{"compound": "SiB4O5N2", "space_group": "#44", "method": "r2SCAN", "cell volume per atom [A^3/atom]": 7}
{"compound": "TaNbS2Cl6", "space_group": "#2", "method": "r2SCAN+rVV10", "cell volume per atom [A^3/atom]": 25}
{"compound": "FeVF6", "space_group": "R-3", "method": "r2SCAN", "cell volume per atom [A^3/atom]": 13}
{"compound": "Zr4CdIn2", "space_group": "#65", "method": "r2SCAN", "cell volume per atom [A^3/atom]": 22}
{"compound": "Li2VTe2O9", "space_group": "P-1", "method": "r2SCAN+U", "cell volume per atom [A^3/atom]": 12}
{"compound": "LiYAsH", "space_group": "#187", "method": "PBE", "cell volume per atom [A^3/atom]": 15}
{"compound": "Hg3TeI", "space_group": "#12", "method": "rev-vdW-DF2", "cell volume per atom [A^3/atom]": 34}
{"compound": "LiMnP2O7", "space_group": "C2", "method": "r2SCAN+U", "cell volume per atom [A^3/atom]": 11, "measured": "LiMnP2O7 (P21): volume = 11.58 Å³/atom (diffraction)"}
{"compound": "Cu3FeGeS5", "space_group": "#1", "method": "r2SCAN", "cell volume per atom [A^3/atom]": 18}
{"compound": "ErCl3", "space_group": "Pnma", "method": "r2SCAN", "cell volume per atom [A^3/atom]": 24}
{"compound": "α-tungstia", "space_group": "#130", "method": "r2SCAN", "cell volume per atom [A^3/atom]": 14, "measured": "volume = 13.74 Å³/atom (diffraction)"}
{"compound": "InNbI6", "space_group": "#148", "method": "r2SCAN+rVV10", "cell volume per atom [A^3/atom]": 36}
{"compound": "Hg3O2", "space_group": "P21/c", "method": "r2SCAN+rVV10", "cell volume per atom [A^3/atom]": 18}
{"compound": "Ta7W9Mo2", "space_group": "#164", "method": "r2SCAN", "cell volume per atom [A^3/atom]": 17}
{"compound": "Na3BiMg2O6", "space_group": "#12", "method": "r2SCAN", "cell volume per atom [A^3/atom]": 12}
{"compound": "SiAsH", "space_group": "I-4", "method": "r2SCAN+rVV10", "cell volume per atom [A^3/atom]": 18}